DFT results

HfZrO4 (I41md), (211) surface, ending in O over Hf, O, O and Zr, from the bulk band edges by DFT-r2SCAN → ionisation energy 6.9 eV
Ba2NiTeO6 (R-3m, No. 166), (01-12) facet, terminated by Ba over O, from the bulk band edges by r2SCAN+U → ionisation energy 4.7 eV
SrAgSF (P4/nmm), (102) surface, ending in AgF over S, from the bulk band edges by DFT-r2SCAN → ionisation energy 4.7 eV
BaMg2Ti2O7 (Imm2, No. 44), (110) facet, terminated by half a layer of Ba over O, from the bulk band edges by DFT-HSE06 → ionisation energy 5.2 eV
baddeleyite-type TiO2 (P21/c, No. 14), (001) facet, terminated by O over O and Ti, from the bulk band edges by DFT-r2SCAN → ionisation energy 7.8 eV [experiment: TiO2 (P42/mnm): ionisation energy = 7.36 eV (single crystal, (001) face, photoelectron spectroscopy)]
3R-AgFeO2, (01-15) facet, terminated by half a layer of Ag over O, from the bulk band edges by DFT-HSE06 → ionisation energy 5.5 eV
FeTaO4 (P2/c, No. 13), (011) facet, terminated by O over Fe, from the bulk band edges by DFT-HSE06 → ionisation energy 7.5 eV
Y3ScO6 (R-3, No. 148), (10-11) facet, terminated by half a layer of Y over O and O, from the bulk band edges by DFT-HSE06 → ionisation energy 6.1 eV
CsNiBr3 (P63/mmc, No. 194), (11-20) facet, terminated by Br over CsNiBr, from the bulk band edges by DFT-HSE06 → ionisation energy 7.1 eV
Cs3B6H12Se4Br (P63mc, No. 186), (10-10) facet, terminated by 2 H over Se, B, half a layer of H, B2H2 and Se, from the bulk band edges by DFT-HSE06 → ionisation energy 7.2 eV
CaH2P2O7 (C2/c), (010) surface, ending in 2 H over 2 O and 2 O, from the bulk band edges by DFT-HSE06 → ionisation energy 9.3 eV
KBiP2S6 (P21), (10-1) surface, ending in S over 2 S, from the bulk band edges by DFT-r2SCAN → ionisation energy 6.1 eV
sulvanite-type Cu3VSe4, (111) facet, terminated by 3 Cu over Se, from the bulk band edges by DFT-r2SCAN → ionisation energy 5.8 eV
MnF5 (P21, No. 4), (001) facet, terminated by half a layer of F over F, Mn, half a layer of F and F, from the bulk band edges by DFT-HSE06 (remark: The electron affinity lies outside the usual range, so it may be wrong) → ionisation energy 11.5 eV
LiSr2Al(CN2)4 (C2/c, No. 15), (11-1) facet, terminated by LiAl over 3 N, from the bulk band edges by DFT-HSE06 → ionisation energy 7.1 eV
Ag2Al2Se3S (C2, No. 5), (001) facet, terminated by Se over Al, from the bulk band edges by DFT-HSE06 → ionisation energy 6.5 eV